{"compound": "GaAlSb2", "space_group": "R3m", "system": "-3% biaxial strain in the (0001) plane, other dimensions held", "method": "LDA", "calculated band gap [eV]": 0.5}
{"compound": "AuHgPbP2", "space_group": "Cm, no. 8", "system": "uniaxial strain ∥ [001]: -1.2%", "method": "GGA-PBEsol", "longest Pb–X distance (X = first-shell neighbor) [Å]": 3.654, "strain averaged over the two transverse directions [%]": 0.289}
{"compound": "Mn3PtC", "space_group": "P-4m2, no. 115", "method": "GGA-PBEsol", "mean density of states in a window of roughly ±0.4 eV centred on EF [states/eV per atom]": 0.736, "maximum spin magnetic moment on a single atom [Bohr magnetons]": 2.471}
{"compound": "Ti3ReS8", "space_group": "P-6m2", "system": "on the lattice of Mo3ReS8", "method": "PBE+D3(BJ)", "net magnetization [Bohr magnetons per atom]": 0.0}
{"compound": "GeSi2O6", "space_group": "C2", "system": "+2.4% uniaxial strain along [001], other dimensions held", "method": "GGA-PBEsol", "E(ε) − E(0) [meV atom⁻¹]": 2.096, "uniaxial stress (tension positive) [GPa]": 2.241}
{"compound": "Cu5NiO8", "space_group": "R-3m", "method": "MACE-MPA-0 (machine-learned potential)", "polycrystalline shear modulus in the Voigt-Reuss-Hill approximation [GPa]": 37.67, "VRH-averaged elastic modulus E [GPa]": 104.6, "elastic constant C11 [GPa]": 214.4, "elastic constant C12 [GPa]": 125.9, "elastic constant C13 [GPa]": 121.3, "elastic constant C33 [GPa]": 241.4}
{"compound": "SrPbTiSnO6", "space_group": "P4mm, no. 99", "method": "GGA-PBE", "remark": "doubtful", "me* [m_0]": 0.73}
{"compound": "Au5Ag6Al3", "space_group": "P3m1, no. 156", "method": "SevenNet-0 (machine-learned potential)", "elastic constant C44 [GPa]": 14.43}
{"compound": "YI", "space_group": "P-3m1, no. 164", "method": "vdW-DF-cx", "average volume per atom [Å³/atom]": 34}
{"compound": "Fe2Ni", "space_group": "I4/mmm", "system": "-1.6% biaxial strain in the (001) plane", "method": "GGA-PBE", "net magnetization [Bohr magnetons per atom]": 1.8}
{"compound": "sulvanite-type Cu3TaSe4", "system": "uniaxial strain ∥ [111]: +1.6%", "method": "GGA-PBEsol", "lowest optical phonon frequency at Γ (imaginary shown as negative) [1/cm]": 74.57, "mean clamped-ion dielectric constant": 7.453, "polarization-averaged long-wavelength refractive index": 2.730, "birefringence (ne − no)": 0.016}
{"compound": "MgZnSe2", "space_group": "P3m1, no. 156", "method": "LDA", "remark": "doubtful", "lowest optical phonon frequency at Γ (imaginary shown as negative) [1/cm]": 46.85}
{"compound": "InAl", "space_group": "R-3m, no. 166", "method": "GGA-PBE", "average volume per atom [Å³/atom]": 22}
{"compound": "tetragonal HfO2", "method": "r²SCAN", "calculated direct gap Eg,dir [eV]": 5.335, "experimental value": "HfO2 (phase not stated): smallest direct gap 5.9 eV"}
{"compound": "LaPdGa2", "space_group": "Cmmm, no. 65", "method": "GGA-PBE", "average volume per atom [Å³/atom]": 22}
{"compound": "Ba6Ti5MnO18", "space_group": "P3m1, no. 156", "method": "PBE+U", "unit-cell edge length a [Å]": 5.760, "lattice parameter c [Å]": 14.13}
{"compound": "CaVO3", "space_group": "Cmcm, no. 63", "method": "GGA-PBEsol", "average volume per atom [Å³/atom]": 17}
{"compound": "InGa2AsSb2", "space_group": "I-4m2, no. 119", "system": "uniaxial strain ∥ [100]: -0.5%", "method": "r²SCAN", "remark": "doubtful: the gap is so narrow that the bands may be crossed or inverted", "calculated band gap [eV]": 0.0}
{"compound": "HfTiMoS6", "system": "sheet, same cell size and shape as HfSnMoS6", "method": "GGA-PBE", "work function [eV]": 5.9}
{"compound": "D019 V3Sn", "space_group": "P63/mmc", "method": "r²SCAN", "mean density of states in a window of roughly ±0.2 eV centred on EF [states/eV per atom]": 1.142}
{"compound": "Y2GaAl3N6", "space_group": "P3m1", "method": "HSE03", "calculated band gap [eV]": 1.4}
{"compound": "Hg4SSe2Te", "space_group": "P3m1, no. 156", "method": "PET-MAD-S 1.6 (machine-learned potential)", "lowest optical phonon frequency at Γ (imaginary shown as negative) [1/cm]": 19.46}
{"compound": "BaAl2HfO6", "space_group": "R32", "method": "RPBE", "calculated direct gap Eg,dir [eV]": 3.385}
{"compound": "CuZn2ScSe4", "space_group": "I-42m, no. 121", "method": "LDA", "θD^el [K]": 228.3}
{"compound": "TaSnS4", "space_group": "P-3m1, no. 164", "method": "optB88-vdW", "average volume per atom [Å³/atom]": 21}
{"compound": "BaCaF2Br2", "space_group": "R3m, no. 160", "method": "GGA-PBEsol", "me* [m_0]": 0.43}
{"compound": "Si2GeSn", "space_group": "Cm, no. 8", "method": "SevenNet-0 (machine-learned potential)", "average volume per atom [Å³/atom]": 25}
{"compound": "Zr2NbN3", "space_group": "C2/m", "method": "GGA-PBE", "E_f [eV per atom]": -1.5}
{"compound": "BaSnS2", "space_group": "P21/c, no. 14", "method": "GGA-PBEsol", "average volume per atom [Å³/atom]": 28, "experimental value": "volume 28.57 Å³/atom (diffraction)"}
{"compound": "wurtzite CuCl", "system": "uniaxial strain ∥ [1-100]: -1.6%", "method": "LDA", "harmonic mean of the directional hole effective masses [m_0]": 0.716, "experimental value": "unstrained CuCl (F-43m): hole mass 2 m_e (from emission band temperature shift, exciton-electron collision emission)"}
{"compound": "Zr2TaMoC4", "space_group": "C2/m, no. 12", "system": "+1.5% (100) biaxial strain", "method": "GGA-PBE", "average volume per atom [Å³/atom]": 12}
{"compound": "Sr2ZnN2", "space_group": "I4/mmm, no. 139", "system": "+2% (100) biaxial strain", "method": "GGA-PBEsol", "lowest optical phonon frequency at Γ (imaginary shown as negative) [1/cm]": 106.7}